{"formula": "Au₂Mn₂AsSb", "sg": "P4mm, tetragonal", "xc": "PET-OMat-S (machine-learned potential)", "remark": "without LO-TO splitting", "highest phonon wavenumber at q = 0 (without LO–TO splitting) [cm-1]": 183}
{"formula": "BaTiO₃", "sg": "Amm2, orthorhombic", "case": "uniaxially strained by +1.5% along [100]", "experiment": "unstrained BaTiO3 (Amm2): volume 12.87 Å³/atom (diffraction)", "xc": "MACE-MPA-0 (machine-learned potential)", "mean atomic volume [Å3/atom]": 14}
{"formula": "InS", "case": "2D form, +1.5% in-plane uniaxial strain perpendicular to the shortest lattice vector, other dimensions fixed", "xc": "PET-OMAD-S (machine-learned potential)", "strain-induced change in total energy [meV per atom]": 1.246, "uniaxial membrane stress (negative in compression) [N/m]": 0.821}
{"formula": "O2-LiCoO₂", "case": "-2.25% biaxial strain parallel to (0001)", "xc": "GGA-PBEsol", "remark": "doubtful", "computed VBM–CBM gap [eV]": 1.1}
{"formula": "cubic SrSnO3", "sg": "Pm-3m", "xc": "AM05", "remark": "doubtful", "hole eff. mass (directional harmonic avg.) [mₑ]": 0.979}
{"formula": "SbVS₄", "sg": "P-6m2, hexagonal", "xc": "r2SCAN+rVV10", "remark": "doubtful: it includes the strain energy of another functional's geometry", "E_form [eV/atom]": -0.4}
{"formula": "WS₃", "sg": "P4/mbm, tetragonal", "xc": "GGA-PBEsol", "mean atomic volume [Å3/atom]": 32}
{"formula": "Mn₂HgSn", "sg": "Pmmm, orthorhombic", "case": "+4.5% biaxial strain parallel to (100)", "xc": "DFT-LDA", "magnetic moment per atom [μB/atom]": 0.0}
{"formula": "Ag₂BiPO₆", "sg": "R3, rhombohedral", "xc": "DFT-LDA", "E_form [eV/atom]": -1.2}
{"formula": "In₂Ga₄Se₃S₃", "case": "2D form, +3% uniaxial strain along the shortest lattice vector", "xc": "GGA-PBEsol", "remark": "doubtful", "electron affinity χ [eV]": 4.3}
{"formula": "Co₃Pt₂Si₁₀", "sg": "I4/mmm, tetragonal", "case": "-1.5% biaxial strain parallel to (100)", "xc": "GGA-PBEsol", "electronic DOS in a window of about ±0.4 eV centered on the Fermi energy [states/eV per atom]": 0.231, "strain-induced change in total energy [meV per atom]": 6.029, "average in-plane stress (tensile positive) [GPa]": -4.650}
{"formula": "BaSrTi₂O₆", "sg": "Pmm2, orthorhombic", "case": "uniaxially strained by +2.4% along [001]", "xc": "GGA-PBEsol", "electron effective mass m* [mₑ]": 0.69}